Calculated properties

LDA predicts that the (11-20) layered hexagonal aluminum nitride surface (6.6 Å thick film) has an ionization energy of 5.13 eV. Experiment gives AlN (P63mc) an ionisation energy of 9.5 eV (air-exposed epitaxial film, unchanged after sputter and anneal, synchrotron ARUPS).
r²SCAN+rVV10 gives a neutral Mo antisite on the Se site (Mo_{Se}) (site 2 of 3) in ordered W0.25Mo0.75Se0.75Te1.25 (P3m1) (36-atom supercell, referenced to the pure elements) (remark: doubtful: it includes the strain energy of another functional's geometry) a defect formation energy of 4.93 eV.
revPBE gives lead titanate (PbTiO3) (R3m) a volume of 13.3 Å³/atom. When PbTiO3 (P4mm) is measured, the volume is 12.67 Å³/atom (158 K, diffraction).
MACE-MPA-0 (machine-learned potential) gives a neutral Al interstitial in Al2NP (P3m1) (36-atom cell, from the pure elements) a defect formation energy of 1.90 eV.